With HSE06+D3, we obtain for ZnB₁₂O₂₄H₁₀ [P2₁/c] a lattice parameter a of 11.488 Å, a b of 8.531 Å, a cell length c of 8.634 Å and a unit cell parameter beta of 102.44 °.
Calculations on MnSiO₃ [P2₁/c] with PBE+U (remark: in its own antiferromagnetic order) yield a total magnetic moment per atom of 0.00 μ_B/atom.
With r2SCAN meta-GGA, we obtain for gamma-CuI a polycrystalline shear modulus G of 15.8 GPa, a Young's modulus (isotropic average) of 42.2 GPa, an effective isotropic Poisson ratio of 0.339, an elastic tensor component C11 of 55.9 GPa, an elastic tensor component C12 of 37.7 GPa and an elastic tensor component C13 of 37.7 GPa. As measured, it has a C11 of 45.1 GPa (sphalerite) and a C12 of 30.7 GPa (sphalerite).
Calculations on CuHg(SeO3)2 [P21/c] with DFT (PBEsol) yield an enthalpy of formation of -0.70 eV/atom.
Calculations on Na₂O₂ [P-62m] with optB88-vdW yield an enthalpy of formation of -1.29 eV/atom. Experiment gives Na2O2 (P-62m) a formation enthalpy of -1.33 eV/atom (hexagonal, 298 K).
With PBE+D3, we obtain for pyrite-type NiS₂ (remark: D3 may have made this false) a polycrystalline shear modulus G of 55.7 GPa, a Young's modulus (isotropic average) of 143 GPa, an effective isotropic Poisson ratio of 0.281, an elastic tensor component C11 of 176 GPa, an elastic tensor component C12 of 75.1 GPa and an elastic tensor component C13 of 75.1 GPa.
Calculations on alpha-KNO₃ with B3LYP yield a cell volume per atom of 16.9 A^3/atom. In experiments on it, the volume is 15.96 Å³/atom (298 K, diffraction).
Calculations on rock-salt RbI [Fm-3m] with r2SCAN+D4 yield a polycrystalline shear modulus G of 5.73 GPa, a Young's modulus (isotropic average) of 14.8 GPa, an effective isotropic Poisson ratio of 0.289, an elastic tensor component C11 of 29.7 GPa, an elastic tensor component C12 of 2.6 GPa and an elastic tensor component C13 of 2.6 GPa. Experimentally, RbI (Fm-3m) has a shear modulus of 5 GPa, a Young's modulus of 13 GPa (polycrystal, 298 K), a Poisson's ratio of 0.303 (rock salt, 298 K, Hill average of measured single-crystal constants, ultrasonic pulse), a C11 of 25.6 GPa (single crystal, 298 K, adiabatic) and a C12 of 3.776 GPa (NaCl type, single crystal, 298 K).
With BEEF-vdW, we obtain for MnPS₃ [C2/m] a μ_spin(Mn) of 4.31 μB. When it is measured, the ordered moment is 4.43 μB (monoclinic layered, antiferromagnetic, for Mn, neutron powder diffraction).
With GLLB-SC, we obtain for InKSe₂ [C2/c] (geometry: r2SCAN-rVV10) a calculated bandgap energy of 3.21 eV. Measurements on InKSe2 (C2/c) find an optical gap of 2.71 eV (at an unstated temperature, from a Tauc plot of absorption, on a film).
Calculations on InTi₂C MAX phase with r2SCAN+D4 yield a cell volume per atom of 14.9 A^3/atom.
Calculations on CaTe₂O₅ [P2₁/c] with r2SCAN+D4 yield a static dielectric constant ε_0 of 12.5. Experimentally, CaTe2O5 (phase not stated) has a static permittivity of 19.3 (ceramic, at 10 GHz).